DFT results

## indium bismuthide, (100) slab, about 12 Å thick
PBEsol results
remark: doubtful
density of states within about 0.2 eV of the Fermi level: 0.486 states/eV per atom

## TiVSi4 (Amm2), (010) surface, 6.9 Å film
PW91 results
density of states within about 0.2 eV of the Fermi level: 0.530 states/eV per atom

## zinc-blende ZnSe (F-43m), (110) surface, 8.1 Å film
HSE06 results
electron affinity: 3.48 eV
experimental value: electron affinity 4.12 eV ((110) face, photoemission ionisation energy minus band gap)

## Ti4C3N (R-3m), (11-20) surface, 7.6 Å film
PBEsol results
density of states within about 0.2 eV of the Fermi level: 0.335 states/eV per atom

## Ta2NbC3 (Immm)
PW91 results
computed band gap: 0.00 eV

## MgCdZnO3 (P3m1)
PBE results
remark: without LO-TO splitting
highest zone-center phonon frequency: 571 cm⁻¹

## 2H-tungsten telluride, 2D sheet, 3 layers
PBE results
computed band gap: 0.92 eV
experimental value: WTe2 (1T' monolayer, Pmn21): band gap 0.06 eV (monolayer, film, ARPES)

## Sc3InN4 (Cmmm), Mg substituting for In, 1 in 4
PET-MAD-S 1.6 (machine-learned potential) results
substitution energy: -1.76 eV

## WMoGeSi3 (Amm2)
PBEsol results
remark: doubtful
density of states within about 0.2 eV of the Fermi level: 0.106 states/eV per atom

## Sn2GeSiO8 (I-4), neutral Sn vacancy (8-fold site), 24-atom cell, from the pure elements
PET-OMat-S (machine-learned potential) results
formation energy: 10.44 eV

## BeNi<sub>3</sub>Al<sub>2</sub> (No. 65), (010) facet, 6.0 Å film
PW91 results
density of states within about 0.2 eV of the Fermi level: 0.480 states/eV per atom

## SnGeSb<sub>4</sub>Te<sub>8</sub> (No. 8), 2D sheet, 2 layers
PBE+D3 results
cleavage energy: 0.48 J/m²

## EuGe2-type strontium digermanide, (11-20) facet, 6.2 Å film
r²SCAN results
mean distance to the nearest neighbour: 2.811 Å
shortest distance between two atoms: 2.488 Å

## Si<sub>3</sub>Ge<sub>3</sub>N<sub>8</sub> (No. 146), neutral Ge-on-Si antisite defect (GeSi), 28-atom cell
PBE0@PBE results
computed widest gap near the Fermi level: 5.235 eV
computed gap between filled and empty levels: 5.235 eV

## orthorhombic BaBr2 (Pnma), (001) surface, 19.7 Å film
r²SCAN results
mean distance to the nearest neighbour: 3.252 Å
distance between the film's outermost nuclei: 18.47 Å
shortest distance between two atoms: 3.197 Å

## TiSSe (No. 186), 2D sheet, 2 layers
LDA results
computed band gap: 0.23 eV

## scheelite-type PbWO4 (I41/a)
PBE results
mean electron effective mass: 0.96 electron masses

## ScAlN<sub>2</sub> (No. 160), C substituting for N (CN) (next to 3 Al and 1 Sc), 1 in 14
PBE results
net spin moment of the cell: 1 μB
largest spin moment on one atom: 0.350 μB

## half-Heusler YNiBi (No. 216), neutral N at an interstitial site (N<sub>i</sub>), 24-atom cell, from the pure elements
PET-OMat-S (machine-learned potential) results
formation energy: 1.04 eV

## dibarium nitride (No. 166), (11-20) facet, 7.9 Å film
AM05 results
work function: 0.25 eV

## HfTa<sub>3</sub>O<sub>8</sub> (No. 47)
MACE-MPA-0 (machine-learned potential) results
volume: 12.2 Å³ per atom

## AuGaO<sub>3</sub> (No. 9)
PBE+D3(BJ) results
remark: doubtful
mean electron effective mass: 1.67 electron masses

## In<sub>3</sub>AlGa<sub>2</sub>S<sub>2</sub>Se<sub>4</sub> (No. 8)
PBE0@PBE results
computed band gap: 2.05 eV

## Zr<sub>2</sub>O<sub>2</sub>STe (No. 4), (100) facet, 11.6 Å film
LDA results
mean distance to the nearest neighbour: 2.240 Å
distance between the film's outermost nuclei: 10.85 Å
shortest distance between two atoms: 1.904 Å

## PdSn<sub>4</sub> (No. 68)
PBEsol results
formation energy: -0.30 eV per atom
experimental value: formation enthalpy -135 kJ/mol

## TaSnS<sub>2</sub>Se<sub>2</sub> (No. 10), 2D sheet, 1 layer
PBE+D3(BJ) results
density of states within about 0.2 eV of the Fermi level: 0.384 states/eV per atom

## Ta<sub>2</sub>PdS<sub>6</sub> (No. 12)
PBE+D3(BJ) results
remark: doubtful: the k-mesh, or the interpolation on it, may be too coarse
density of states within about 0.2 eV of the Fermi level: 0.137 states/eV per atom

## MgSn<sub>3</sub>O<sub>4</sub> (No. 107)
r2SCAN+rVV10 results
computed widest gap near the Fermi level: 1.542 eV
computed gap between filled and empty levels: 1.542 eV

## BaAu<sub>2</sub> (No. 191), (11-20) facet, 9.6 Å film
r²SCAN results
computed band gap: 0.00 eV

## MgZn5O6 (P3m1), neutral O vacancy (site 6 of 6), 36-atom cell
PBE results
mean outward shift of the defect site's first shell of neighbours: -0.069 Å
largest shift of a host atom: 0.307 Å

## face-centered cubic elemental silver, (001) facet, 10.4 Å film
SCC-DFTB (tight binding) results
density of states within about 0.2 eV of the Fermi level: 0.318 states/eV per atom

## YScInN<sub>3</sub> (No. 44), (100) facet, 5.0 Å film
PBE results
surface energy: 2.21 J/m²